When Ca2ScNbO6 (space group P4/mmm) is calculated with SevenNet-0 (machine-learned potential), the formation energy per atom is -2.97 eV/atom. We ran r2SCAN on PbHgSe2 (space group P3m1) and found that its mass density is 6.838 g/cm³, its mean nearest-neighbour distance is 2.746 Å, its a is 4.373 Å, its lattice parameter c is 8.295 Å and its d_avg (Se site to first-shell neighbours) is 2.772 Å. We ran GLLB-SC on ordered Ga0.125Al0.875N (space group P3m1) (at p = 1.5 GPa) and found that its conduction-band effective mass is 0.35 mₑ. When TaMoNbWN4 (space group Pmm2) (strained +1.5% in shear between [100] and [010]) is calculated with r2SCAN, the electronic density of states near the Fermi level (within about 0.2 eV) is 0.383 states/eV per atom, the strain energy is 1.273 meV/atom and the shearing stress is 2.615 GPa. We ran PBE on InSb-I and found that its volume per atom is 36.1 Å³ per atom. Experiment gives it a volume of 33.85 Å³/atom (diffraction). When Ga2Al2SnO8 (space group C2/m) is calculated with PBEsol, the static relative permittivity is 9.7. We ran PBE on WO3 (space group Pm-3m) (-2% uniaxial strain parallel to [001]) and found that its lowest optical-branch frequency at the BZ center (negative for an imaginary mode) is -328.2 cm⁻¹. We ran AM05 on K2SnO2 (space group Immm) (on the lattice of K2ZnO2) and found that its electronic density of states near the Fermi level (within about 0.2 eV) is 0.432 states/eV per atom. We ran PBE+U on CuCrO2F2 (space group P21/m) and found that its magnetic moment per atom is 0.17 μB/atom. When CoP6Te2 (space group P-62m) is calculated with LDA (remark: without LO-TO splitting), the highest Γ-point phonon frequency is 331 cm⁻¹. When ScMg2Se3F (space group P-6m2) is calculated with PBE, the volume per atom is 18.7 Å³ per atom. We ran PET-MAD-S 1.6 (machine-learned potential) on AuScSe2 (space group I41/amd) (remark: without LO-TO splitting) and found that its highest Γ-point phonon frequency is 212 cm⁻¹. We ran SevenNet-0 (machine-learned potential) on K3LaI6 (space group Fm-3m) and found that its volume per atom is 54.5 Å³ per atom. We ran PBEsol on Pt4Pd (space group C2/m) and found that its electronic density of states near the Fermi level (within about 0.2 eV) is 1.818 states/eV per atom. We ran PBEsol on FePt2Ni9 (space group P4/mmm) (-1% uniaxial strain parallel to [001]) and found that its electronic density of states near the Fermi level (within about 0.4 eV) is 1.295 states/eV per atom, its degree of spin polarisation around EF is -54.98 % and its highest spin moment of any atom is 2.846 Bohr magnetons. We ran PBE on InGa2AlSb4 (space group Cm) and found that its formation energy per atom is -0.14 eV/atom.